Calculated properties

Formula, Symmetry, Case, lab value, Theory, Remark, Result
MgCd2ZnS2O2, Amm2, "(110) surface, thickness t = 7.0 Å", -, DFT-PBE, -, surface energy per unit area 0.64 J m⁻²
Fe3CoPt5Ni3, P2/m, "Va_{Ni}⁰ (next to 1 Co, 4 Fe and 7 Pt), 24-atom simulation cell", -, DFT-PBE, -, mean outward relaxation of the nearest neighbours around the defect -0.015 angstrom; greatest distance moved by any host atom 0.036 angstrom
GaP, R-3m, -, "GaP (zincblende, F-43m): formation enthalpy -100.4 kJ/mol (298.15 K)", DFT (LDA), doubtful: it includes the strain energy of another functional's geometry, heat of formation -0.26 eV atom⁻¹
MnAs, Pnma, "(001) surface, thickness t = 8.9 Å", -, AM05, -, DOS within ~0.2 eV of E_F 0.771 states/eV per atom; spin polarisation near the Fermi level -25.45 %; maximum spin magnetic moment on a single atom 2.865 μ_B
MoW3S8, -, two-dimensional crystal, -, DFT-PBE, -, VBM depth below vacuum 5.77 eV
InGaSe2, R3m, -, -, DFT (LDA), -, lowest zone-centre optic mode frequency (negative when imaginary) 45.58 1/cm
Co4AlGa3, Im-3m, -, -, DFT-PBE, -, DOS within ~0.4 eV of E_F 0.560 states/eV per atom; polycrystalline shear modulus in the Voigt-Reuss-Hill approximation 76.65 GPa; Hill-averaged Young's modulus 201.2 GPa; highest zone-center phonon frequency of the computed cell 333.4 1/cm; excess enthalpy over a mechanical mixture of Pm-3m CoGa and Pm-3m CoAl -0.331 meV atom⁻¹; Poisson's ratio (Voigt–Reuss–Hill average) 0.312
HfTiN2, P-6m2, "(11-20) surface, 4.5 Å film", -, DFT (LDA), -, DOS within ~0.2 eV of E_F 0.667 states/eV per atom
MgOsO3, R-3c, -, -, MACE-MPA-0 (machine-learned potential), -, single-crystal elastic constant C44 62.28 GPa; highest zone-center phonon frequency of the computed cell 607.1 1/cm; Poisson's ratio (Voigt–Reuss–Hill average) 0.374; polycrystalline P-wave velocity 5.448 km s⁻¹; polycrystalline transverse sound velocity 2.443 km s⁻¹; Θ_D (elastic) 373.5 K
Hf3Si3P8, Imm2, "Va_{P}⁰ (site 2 of 4), 28 atoms per supercell, pure elements as reference", -, DFT (r2SCAN), doubtful: it includes the strain energy of another functional's geometry, E_form 2.02 eV
beta-FeB, Pnma, "(010) surface, thickness t = 7.4 Å", FeB (Pnma): work function 3.6 eV, DFT (r2SCAN), doubtful, workfunction 4.78 eV
monoclinic WP2, -, -, volume 14.60 Å³/atom (diffraction), DFT-PBE, -, average volume per atom 14.9 Å³ per atom